[DFT-PBEsol] FePt₂Pd (Pmmm), cell parameters taken from FePt₂Ni: total magnetic moment per atom = 0.87 Bohr magnetons per atom
[DFT-HSE06] CoCdCr₄O₈ (F4̄3m), cell parameters taken from CoZnCr₄O₈: total magnetic moment per atom = 1.07 Bohr magnetons per atom
[DFT-r2SCAN] GdRh3B (Pm-3m): total magnetic moment per atom = 1.27 Bohr magnetons per atom; vs measured: saturation moment per atom 1.384 μB (cubic perovskite, powder, in a saturating field, SQUID magnetometry)
[DFT-PBE] ScBi₂MnO₆ (R3): total magnetic moment per atom = 0.40 Bohr magnetons per atom
[DFT-r2SCAN] Sr₂TiRuO₆ (P4/mmm), (100) in-plane biaxial strain of +1.2%: total magnetic moment per atom = 0.20 Bohr magnetons per atom
[AM05] Co₄InTl (P6̄m2): total magnetic moment per atom = 0.65 Bohr magnetons per atom
[DFT-PBEsol] HfZr₂CrF₁₂ (R3̄m), biaxially strained by +3.6% in the (0001) plane, cell otherwise fixed (remark: doubtful): total magnetic moment per atom = 0.29 Bohr magnetons per atom
[PBE+U] Mn5FeGa2O12 (Cm): total magnetic moment per atom = 1.15 Bohr magnetons per atom
[DFT-r2SCAN] Sr₄WCr₃O₁₂ (P4/mmm): total magnetic moment per atom = 0.11 Bohr magnetons per atom
[DFT-PBE] BaMnSb2 (I4/mmm), +0.75% uniaxial strain along [110]: total magnetic moment per atom = 0.00 Bohr magnetons per atom
[DFT-PBE] PtFe (Pm3̄m) (remark: not the ground state): total magnetic moment per atom = 1.75 Bohr magnetons per atom; vs measured: PtFe (P4/mmm): net moment 1.7 μB/atom
[DFT-PBE] BaVS₃ (P6₃/mmc): total magnetic moment per atom = 0.15 Bohr magnetons per atom